DFT results

| crystal | space group | system | method | remark | result | experiment |
|---|---|---|---|---|---|---|
| monoclinic ZrSe2I2 | No. 12 | atomically thin sheet, 1-layer slab | rVV10 | - | calculated smallest direct gap 1.346 eV | - |
| tetragonal AuNi5Te8 | No. 119 | V_Ni[0] (6-fold site), 28-atom host supercell | TASK | - | DOS within ~0.4 eV of EF 0.588 states/eV per atom | - |
| orthorhombic La4Pt3Ag | No. 25 | Zn_Ag, 1-in-4 replacement | r2SCAN | - | DOS within ~0.4 eV of EF 0.773 states/eV per atom | - |
| tetragonal Co2B | No. 140 | Re_Co, 1-in-16 replacement | PBEsol | - | lattice constant a 4.946 Å; unit-cell parameter c 4.212 Å; avg. dopant–NN distance (15 neighbors) 2.485 Å; change in average atomic volume 2.464 % | - |
| MoB | - | slab cut parallel to the (100) plane, ~8 Å thick, outermost Mo replaced by W | HSE06 | - | DOS within ~0.2 eV of EF 0.391 states/eV per atom | - |
| RbPdCuF5 | Imma | - | vdW-DF2 | - | DOS within ~0.4 eV of EF 0.368 states/eV per atom; spin polarisation near the Fermi level -58.56 %; max. atomic spin moment ms 0.614 Bohr magnetons | - |
| orthorhombic SrSnZnSb2 | No. 36 | - | PBEsol | - | DOS within ~0.4 eV of EF 0.192 states/eV per atom | - |
| monoclinic FrAsSe3 | No. 4 | - | PET-MAD-S 1.6 (machine-learned potential) | - | mean atomic volume 36 Å^3/atom | - |
| pyrite-type PdN2 | No. 205 | O_N, 1-in-32 replacement | r²SCAN+D3(BJ)-ATM | doubtful: it includes the strain energy of another functional's geometry | energy of substitution -0.6 eV | - |
| orthorhombic InAl6N7 | No. 44 | - | SCAN | doubtful: it includes the strain energy of another functional's geometry | ΔEf -1.4 eV atom⁻¹ | - |
| Ti3TaNb3C7 | R3m | - | PET-OMat-S (machine-learned potential) | - | elastic stiffness coefficient c44 189.8 GPa; Poisson's ratio (Hill) 0.241 | - |
| Ta2Mn | I4/mmm | - | r²SCAN-L | - | DOS within ~0.4 eV of EF 0.429 states/eV per atom | - |
| (010) orthorhombic ordered Sc0.75In0.25N surface | No. 59 | film thickness 11.3 Å | HSE06 | - | calculated Eg 1.7 eV | - |
| MgVI4 | - | v_I[0] (next to 1 Mg and 2 V) in a sheet, 36-atom host supercell | r²SCAN+D3(BJ) | - | total spin magnetic moment of the cell 19 Bohr magnetons; max. atomic spin moment ms 2.996 Bohr magnetons | - |
| hexagonal Na2CO3 | - | - | PBEsol | - | ΔEf -1.8 eV atom⁻¹ | Na2CO3 (C2/m): formation enthalpy = -1131 kJ/mol, or -1.954 eV/atom (298 K) |
| CsCl-type NiAl | - | Pd_Al, 1-in-16 replacement | optB86b-vdW | - | DOS within ~0.4 eV of EF 0.448 states/eV per atom | - |
| monoclinic Nb2Rh5Pt5 | No. 12 | - | r2SCAN | - | DOS within ~0.4 eV of EF 0.817 states/eV per atom | - |
| monoclinic HfTe5 | No. 8 | atomically thin sheet, 1-layer slab | rVV10 | - | CBM depth below vacuum 4.6 eV | - |
| monoclinic Be2HgZn3S6 | No. 5 | - | HSE06 | - | calculated smallest direct gap 3.138 eV | - |
| orthorhombic Fe5Ir | No. 65 | - | r2SCAN | - | ΔEf -0.1 eV atom⁻¹ | - |
| monoclinic ZnMoO4 | No. 13 | Cu_Zn, 1-in-4 replacement | RS-DDH | - | calculated ε(lowest unoccupied) − ε(highest occupied) 2.971 eV; total spin magnetic moment of the cell 1 Bohr magnetons; max. atomic spin moment ms 0.781 Bohr magnetons | - |
| cubic Zr2MoRh | No. 225 | - | r2SCAN | - | lattice constant a 6.589 Å | - |
| B20 PtAl | No. 198 | Ir_Pt, 1-in-16 replacement | HSE06 | - | DOS within ~0.4 eV of EF 0.241 states/eV per atom | - |
| monoclinic Y4HfC3N2 | No. 8 | - | TPSS | - | DOS within ~0.4 eV of EF 0.485 states/eV per atom | - |
| Mo3S2Se4 | - | As substituting for S (site 2 of 2) in a sheet, 16.7% As | r²SCAN+rVV10 | doubtful | VBM depth below vacuum 5.5 eV | - |
| monoclinic ordered In0.375Ga0.625N | No. 8 | V_N[0] (site 4 of 6), 32-atom simulation cell, with respect to the elemental phases | HSE06 | doubtful: it includes the strain energy of another functional's geometry | formation energy E_f 2.8 eV | - |
| Sr2CaP4 | Fdd2 | (010) surface, 4.3 Å film | HSE06 | - | VBM depth below vacuum 3.5 eV | - |
| A15 Nb3Ga | No. 223 | - | WC | - | mean atomic volume 17 Å^3/atom | volume = 17.21 Å³/atom (diffraction) |
| hexagonal MgNiP | No. 194 | As_P, 1-in-8 replacement | r2SCAN | - | lattice constant a 3.753 Å; unit-cell parameter c 7.393 Å; avg. dopant–NN distance (3 neighbors) 2.249 Å; change in average atomic volume 1.214 % | - |
| wurtz-stannite MgCu2SiSe4 | - | Fe_Mg, 1-in-8 replacement | MS1 | - | total spin magnetic moment of the cell 4 Bohr magnetons; max. atomic spin moment ms 3.386 Bohr magnetons | - |
| orthorhombic In2AlGa5Sb2As6 | No. 42 | - | HSE06 | - | volumetric mass density 5.231 g/cc; mean nearest-neighbor separation 2.526 Å; lattice constant a 8.336 Å; lattice parameter b 8.340 Å; unit-cell parameter c 23.71 Å; average distance from Al to its 4 nearest neighbors 2.560 Å | - |
| Mn2Fe2NiPd2 | I4mm | - | r²SCAN-L | - | magnetic moment 1.4 μB per atom | - |